DFT results

Calculations on Al₃Ga₂PSb₄ (R3m, no. 160) with PET-OMat-S (machine-learned potential) yield a mean atomic volume of 28.1 A^3/atom.
With PET-OMat-S (machine-learned potential), we obtain for MgBe₃SeTe₃ (R3m, no. 160) (uniaxial strain ∥ [0001]: -0.8%) a mean atomic volume of 23.8 A^3/atom.
With DFT-PBEsol, we obtain for GaAl4Sb2As3 (R3m) a mean atomic volume of 25.3 A^3/atom.
Calculations on Zr5TiZn2In4 (I4/mmm) with DFT (r2SCAN) yield a mean atomic volume of 20.2 A^3/atom.
Calculations on Al₃BN₄ (P4̄3m, no. 215) with SevenNet-0 (machine-learned potential) yield a mean atomic volume of 9.4 A^3/atom.
With DFT-PBEsol, we obtain for CsSbS₂ (R3̄m, no. 166) a mean atomic volume of 28.3 A^3/atom. When CsSbS2 (P21/c) is measured, the volume is 32.64 Å³/atom (diffraction).
With MACE-MPA-0 (machine-learned potential), we obtain for NbTa₂LiO₈ (C2, no. 5) a mean atomic volume of 11.9 A^3/atom.
With GAM, we obtain for AlGa₂Pd₂ (P3̄m1, no. 164) a mean atomic volume of 16.9 A^3/atom.